Calculations on orthorhombic Ag3Sb (Pmmn, no. 59) with GGA-PBEsol yield a cell volume per atom of 19 Å^3/atom. In the lab, Ag3Sb (Pmmn) shows a volume of 19.03 Å³/atom (diffraction).
Calculations on rhombohedral BiRuLa3 (R3m, no. 160) with HSEsol+SOC yield a cell volume per atom of 31 Å^3/atom.
Calculations on Heusler ZrPd2Al (Fm-3m) (+1% biaxial strain in the (001) plane) with r²SCAN yield a cell volume per atom of 17 Å^3/atom.
With optB88-vdW, we obtain for LaIBr2 (Cmc21) (+2% uniaxial strain along [100]) a cell volume per atom of 35 Å^3/atom.
With DFT-LDA, we obtain for trigonal AuLaMgP2 (P3m1, no. 156) a cell volume per atom of 21 Å^3/atom.
Calculations on hexagonal CuHgCa2P2 (P-6m2, no. 187) with DFT-LDA yield a cell volume per atom of 20 Å^3/atom.
Calculations on cubic Ni7Mn (Fm-3m, no. 225) (-0.75% (001) biaxial strain) with GGA-PBEsol yield a cell volume per atom of 11 Å^3/atom.
Calculations on orthorhombic AlGaN2 (Pmmn, no. 59) (-2% (100) biaxial strain) with vdW-DF-C09 yield a cell volume per atom of 9 Å^3/atom.